Calculated properties

Y2ScAlGa4N8 in C2/m; PET-MAD-S 1.6 (machine-learned potential); mean atomic volume: 11.0 Å3/atom
Na<sub>2</sub>KCs in P4/mmm; PBE+D3(BJ); mean atomic volume: 57.8 Å3/atom
Zn4TeSeO2 in P-42m; MACE-MPA-0 (machine-learned potential); mean atomic volume: 18.2 Å3/atom
LaYSe2 in P4/mmm; r2SCAN; mean atomic volume: 26.3 Å3/atom
orthorhombic ruthenium diboride; PET-OMAD-S (machine-learned potential); mean atomic volume: 8.8 Å3/atom; vs observed: volume = 8.97 Å³/atom (diffraction)
CuTe<sub>2</sub>Cl in P2<sub>1</sub>/c; SevenNet-l3i5+D3(BJ) (machine-learned potential); mean atomic volume: 25.7 Å3/atom; vs observed: volume = 27.39 Å³/atom (diffraction)
Ni<sub>2</sub>LaGe<sub>2</sub> in I4/mmm; PBEsol; mean atomic volume: 16.9 Å3/atom
digallium pentatelluride in I4/m; vdW-DF-C09; mean atomic volume: 30.7 Å3/atom
TiTaSi4 in F222; PET-OMAD-S (machine-learned potential); mean atomic volume: 14.1 Å3/atom
LuBiAl2O6 in R3; PBE; mean atomic volume: 10.9 Å3/atom
PdSeS in Pca2<sub>1</sub>; PET-OMAD-S (machine-learned potential); mean atomic volume: 19.8 Å3/atom
Cd<sub>3</sub>MgO<sub>4</sub> in P-43m; PBEsol; mean atomic volume: 14.9 Å3/atom
delafossite CuLaO<sub>2</sub> in R-3m; r2SCAN; mean atomic volume: 18.1 Å3/atom; vs observed: volume = 18.10 Å³/atom (diffraction)
In2AlGaP2As2 in Fmm2; PBEsol; mean atomic volume: 24.0 Å3/atom
K<sub>6</sub>CSe in C2/m; MACE-MPA-0 (machine-learned potential); mean atomic volume: 46.7 Å3/atom
Hg2TeSe in P-4m2; Stillinger-Weber (force field); mean atomic volume: 30.8 Å3/atom